First-principles data

At the HSEsol level, sodium indate (R-3m, no. 166) shows a unit cell dimension a of 3.213 Å and a c-axis length of 16.229 Å. When it is measured, a = 3.235 Å (rhombohedral delafossite, hexagonal setting).
According to PBE+U, scheelite-type strontium molybdate (I4_1/a, no. 88) has a unit cell dimension a of 5.468 Å and a c-axis length of 12.171 Å. Measurements on it find a = 5.403, c = 12.041 Å (298 K, diffraction).
At the HSEsol level, Nowotny–Juza CdLiP shows a unit cell dimension a of 6.032 Å. Experimentally, it has a = 6.087 Å (experimental value quoted from Pearson's Handbook).
According to r²SCAN0, C12A7 (I-4, no. 82) has a unit cell dimension a of 11.947 Å and a c-axis length of 11.850 Å.
At the revTPSS level, Mn3Al2Si3O12 (Ia-3d) shows a unit cell dimension a of 11.641 Å. Experimentally, it has a = 11.62 Å (291.9 K, X-ray powder diffraction at 18.7 °C).
According to HSE06 hybrid DFT, ytterbium(II) chloride (Pbca, no. 61) has a unit cell dimension a of 6.761 Å, a cell length b of 13.308 Å and a c-axis length of 6.973 Å. Experimentally, it has a = 6.7, b = 13.18, c = 6.96 Å (diffraction, on the paper's own axes).
According to B3LYP, aluminum tungstate (Pbcn, no. 60) has a unit cell dimension a of 12.827 Å, a cell length b of 9.153 Å and a c-axis length of 9.228 Å.
At the DFT-LDA level, DyNiSb (F-43m) shows a unit cell dimension a of 6.191 Å. Experimentally, it has a = 6.298 Å (MgAgAs type (half-Heusler)).